Simulation summary

LiGaCrVO$_{7}$ in #1 by r2SCAN+U → formation energy -2.1 eV/atom
La$_{3}$Cr$_{2}$N$_{6}$ in #139, non-spin-polarized by r²SCAN → formation energy -1.2 eV/atom
AlAsO3 in Pnma by r2SCAN+D4 → formation energy -2.1 eV/atom
vanadium dioxide in #62 by r²SCAN → formation energy -2.6 eV/atom; vs measured: V2O4 (monoclinic distorted rutile, P21/c): formation enthalpy = -341.2 kcal/mol (298.15 K)
SnBrF$_{3}$ in #127 by r2SCAN+rVV10 → formation energy -2.2 eV/atom
ZnB2C2 in Pnnm, No. 58 by r²SCAN → formation energy 0.1 eV/atom
Fe$_{8}$Si$_{3}$O$_{16}$ in #8 by r2SCAN+U → formation energy -2.1 eV/atom
Fe$_{2}$GaGe$_{2}$ in #12 by r²SCAN → formation energy 0.1 eV/atom
Mn$_{2}$TiTcO$_{6}$ in #146 by r²SCAN → formation energy -2.3 eV/atom
CaB8O7N4 in P1 by r²SCAN → formation energy -2.2 eV/atom
BaPt$_{3}$CuAu in #187 by r²SCAN → formation energy -0.5 eV/atom
ZnHfF$_{6}$ in #163 by GGA-PBE → formation energy -3.2 eV/atom
C$_{5}$H$_{7}$S$_{2}$Cl in #62 by r2SCAN+D4 → formation energy -0.1 eV/atom
SrLa$_{2}$TaAs$_{5}$ in #11 by r²SCAN → formation energy -1.2 eV/atom
SnReCo<sub>2</sub> in Fm-3m by r²SCAN → formation energy 0.3 eV/atom
1T-platinum ditelluride by vdW-DF-cx → formation energy -0.4 eV/atom; vs measured: formation enthalpy = -81 kJ/mol (powder, 298.15 K, calorimetry)
SiHCl$_{3}$ in #173 by r2SCAN+rVV10 → formation energy -1.1 eV/atom
Ti$_{8}$O$_{11}$ in #1 by r2SCAN+U → formation energy -3.0 eV/atom
Ta$_{3}$SI$_{7}$ in #164 by r2SCAN+rVV10 → formation energy -0.6 eV/atom
HfMoC$_{2}$ in #62 by r²SCAN → formation energy -0.5 eV/atom
CaTcO$_{3}$ in #62 by GGA-PBE → formation energy -2.1 eV/atom
Pb2MgF6 in I4/mmm by HSE → formation energy -2.8 eV/atom
BaW$_{3}$N$_{6}$ in #193 by r²SCAN → formation energy -0.4 eV/atom
Ba$_{2}$Pb in #225 by r2SCAN+rVV10 → formation energy -0.7 eV/atom; vs measured: Ba2Pb (Pnma): formation enthalpy = -201 kJ/mol